With r²SCAN, we obtain for Zr4O [Pm-3m] an a-axis lattice constant of 4.550 angstrom. With HSE, we obtain for Mn substituting for Ge in alpha-quartz GeO2 [P3121] (1 in 9) an a-axis lattice constant of 5.079 angstrom, a length of lattice vector c of 5.710 angstrom, a mean dopant–neighbour distance over the 4 closest atoms of 1.753 angstrom and a per-atom volume change ΔV/V0 of 0.782 %. With r²SCAN, we obtain for a manganese-on-copper substitution (next to 8 Al and 4 Cu) in Al4Cu2Ag [I4mm] (1 out of 10) an a-axis lattice constant of 2.782 angstrom, a length of lattice vector c of 26.60 angstrom, a mean dopant–neighbour distance over the 12 closest atoms of 2.682 angstrom and a per-atom volume change ΔV/V0 of 0.265 %. Calculations on AgRh2Si [P4/mmm] with r²SCAN yield an a-axis lattice constant of 2.869 angstrom and a length of lattice vector c of 6.832 angstrom. Calculations on orthorhombic CaGe2O5 with r²SCAN yield an a-axis lattice constant of 7.314 angstrom, a lattice parameter b of 8.294 angstrom and a length of lattice vector c of 5.722 angstrom. In the lab, it shows a = 7.306, b = 8.268, c = 5.714 Å (single crystal, 298 K, single-crystal X-ray diffraction, on the paper's own axes). Calculations on MoW5V6 [C2/m] with r²SCAN yield an a-axis lattice constant of 7.489 angstrom, a lattice parameter b of 13.02 angstrom and a length of lattice vector c of 4.326 angstrom. Calculations on SnCdO3 [P21/m] with HSE yield an a-axis lattice constant of 5.821 angstrom, a lattice parameter b of 3.255 angstrom, a length of lattice vector c of 8.327 angstrom, a volumetric mass density of 6.186 g/cm³, a mean NN distance of 2.052 angstrom and a β (conventional cell) of 108.3 degrees. When SnCdO3 (perovskite type, Pnma) is measured, the density is 7.615 g/cm³ (X-ray cell volume). With r²SCAN, we obtain for Au substituting for Ni in BaCaNi2Si2 [P4mm] (1 in 8) an a-axis lattice constant of 4.033 angstrom, a length of lattice vector c of 8.656 angstrom, a mean dopant–neighbour distance over the 4 closest atoms of 2.491 angstrom and a per-atom volume change ΔV/V0 of 0.865 %. With r²SCAN, we obtain for an aluminum-on-zinc substitution (site 2 of 3) in Zn5Mg2O7 [R-3m] (6.67% Al-doped) an a-axis lattice constant of 3.019 angstrom, a length of lattice vector c of 51.58 angstrom, a mean dopant–neighbour distance over the 6 closest atoms of 1.952 angstrom and a per-atom volume change ΔV/V0 of 0.672 %. Calculations on a platinum-on-germanium substitution in CaIrO3-type MgGeO3 (1 out of 6) with HSE yield an a-axis lattice constant of 2.840 angstrom, a lattice parameter b of 9.387 angstrom, a length of lattice vector c of 6.973 angstrom, a mean dopant–neighbour distance over the 6 closest atoms of 1.996 angstrom and a per-atom volume change ΔV/V0 of 2.499 %. With GGA-PBEsol, we obtain for Nb2Ti5HfN8 [I4/mmm] an a-axis lattice constant of 6.078 angstrom and a length of lattice vector c of 8.583 angstrom. With GGA-PBEsol, we obtain for a (110) film of FeCoZn (about 10 Å thick) an a-axis lattice constant of 4.043 angstrom, a lattice parameter b of 8.443 angstrom, a mean NN distance of 2.361 angstrom and a height difference Δz between the highest and lowest atoms of 8.425 angstrom.